r²SCAN+rVV10 run on BaZnO2 (P3121) finished: volume per atom = 16.6 Å³ per atom [measured: volume 16.84 Å³/atom (diffraction)]
r²SCAN run on phenacite (beryllium orthosilicate) finished: volume per atom = 8.8 Å³ per atom [measured: volume 8.75 Å³/atom (298 K, diffraction)]
HSE06+D3 run on rhombohedral magnesium selenite (R-3, No. 148) finished: volume per atom = 12.8 Å³ per atom
r²SCAN run on tetragonal Rh6AsP2 (I4/mmm, No. 139) finished: volume per atom = 14.4 Å³ per atom
r²SCAN run on trigonal Np2N2Se (P-3m1, No. 164) finished: volume per atom = 17.8 Å³ per atom
r²SCAN run on orthorhombic zinc fluoroberyllate (Cmcm, No. 63) finished: volume per atom = 10.9 Å³ per atom
r²SCAN run on monoclinic AcRuSn2 (P21/m, No. 11) finished: volume per atom = 26.6 Å³ per atom
r²SCAN+rVV10 run on Sr2HfZrSb2 (P-4m2) finished: volume per atom = 28.8 Å³ per atom
GGA-PBE run on cubic protactinium metal (Fm-3m, No. 225) finished: volume per atom = 25.3 Å³ per atom [measured: Pa (I4/mmm): volume 24.94 Å³/atom (diffraction)]
r²SCAN run on tetragonal PaPt3Ge (P4mm, No. 99) finished: volume per atom = 18.6 Å³ per atom
r²SCAN+rVV10 run on trigonal BaMg2Bi2 (P-3m1, No. 164) finished: volume per atom = 33.8 Å³ per atom [measured: volume 33.63 Å³/atom (diffraction)]
r²SCAN run on CsPbZrF7 (Cmcm) finished: volume per atom = 19.1 Å³ per atom
r²SCAN+rVV10 run on orthorhombic zinc(II) sulfate (Cmcm, No. 63) finished: volume per atom = 10.9 Å³ per atom [measured: ZnSO4 (Pnma): volume 11.48 Å³/atom (diffraction)]
r²SCAN run on ZrSi2-type hafnium digermanide finished: volume per atom = 17.8 Å³ per atom [measured: volume 18.03 Å³/atom (diffraction)]
GGA-PBE run on orthorhombic CaBi2 (Cmcm, No. 63) finished: volume per atom = 31.5 Å³ per atom [measured: volume 30.82 Å³/atom (diffraction)]
r²SCAN+rVV10 run on orthorhombic K6CuAsO2 (Cmmm, No. 65) finished: volume per atom = 25.4 Å³ per atom